First-principles data

According to PBEsol, L12 In3Sc (fixed YIn3 cell) has a N(E) within ~0.2 eV of EF of 0.521 states/eV per atom, a free-carrier plasma energy averaged over all directions of 6.067 eV and a directionally averaged resistivity–mean free path product of 10.78 10⁻¹⁶ Ω m².
At the PBEsol level, fluorite-type nickel disilicide (at 3 GPa) shows a mean atomic volume of 13 Å^3/atom. When NiSi2 (Fm-3m) at ambient pressure is measured, the volume is 13.17 Å³/atom (diffraction).
At the PBEsol level, O4TiW (space group Cmmm, orthorhombic) ([001] axis strained uniaxially by -0.5%) shows a mean atomic volume of 11 Å^3/atom.
At the PBE level, Al3Pd5 (space group Pbam, orthorhombic) ((010)-plane biaxial strain: -1.5%) shows a N(E) within ~0.4 eV of EF of 0.293 states/eV per atom.